Compound & Symmetry & Case & measured & Theory & Remark & Result \\
\hline
monoclinic AgAu3In4N4I4 & C2 & - & - & GGA-PBE & - & density 7.103 g cm⁻³; average nearest-neighbour interatomic distance 2.326 Å; cell parameter a 7.720 Å; cell parameter along the b axis 13.27 Å; unit cell dimension c 7.874 Å; β (conventional cell) 93.21 ° \\
3R-NbS2 & - & 2D slab, 4-layer-thick film & bulk NbS2 (P63/mmc): band gap = 0 eV (a metal, no gap) & r2SCAN+rVV10 & - & computed E_gap 0.00 eV \\
rhombohedral InSbTe3 & R3m & - & - & optB88-vdW & doubtful & DOS near E_F (about ±0.2 eV) 0.093 states/eV per atom \\
KYF2I2 & R3m & Te substituting for I (6-fold site), 1 in 8 & - & r2SCAN+rVV10 & doubtful: the moment doesn't fit the electron count, so bands are partly filled on this k-mesh & M_tot per cell 0.778 Bohr magnetons; largest on-site spin moment 0.172 Bohr magnetons \\
cubic BN & F-43m & (110) surface plane, 3.8-Å-thick slab & BN (cubic, F-43m): electron affinity = -0.3 eV & GGA-PBE & - & E_vac − E_CBM 5.73 eV \\
fluorite-type NiSi2 & - & (111) surface plane, 18.7-Å-thick slab & NiSi2 (Fm-3m): work function = 5.03 eV & LDA & - & E_vac − E_F 4.62 eV \\
orthorhombic Ta2O5 & Pmmn & (010) surface plane, 6.5-Å-thick slab & Ta2O5 (phase not stated): electron affinity = 3.3 eV & HSE06@PBE & - & E_vac − E_CBM 3.03 eV \\
rocksalt LuBi & Fm-3m & (001) surface plane, 15.5-Å-thick slab & - & revPBE & - & E_vac − E_F 3.66 eV \\
rhombohedral ordered Mg0.5Zn0.5O & R3m & - & - & GGA-PBE & - & cell parameter a 3.268 Å; unit cell dimension c 31.91 Å; density 4.108 g cm⁻³; average nearest-neighbour interatomic distance 1.995 Å; smallest interatomic separation 1.986 Å \\
hexagonal KMgAs & P6_3mc & (11-20) surface plane, 8.9-Å-thick slab & - & HSE06@PBE & - & computed E_gap 1.20 eV \\
GeBi2Te4 & R3m & - & - & rev-vdW-DF2 & - & cell parameter a 4.354 Å; unit cell dimension c 41.64 Å \\
rhombohedral RhF3 & R-3c & neutral point defect V_Rh, Rh-rich limit, 32-atom supercell & - & r²SCAN & doubtful: it includes the strain energy of another functional's geometry & formation enthalpy 4.75 eV \\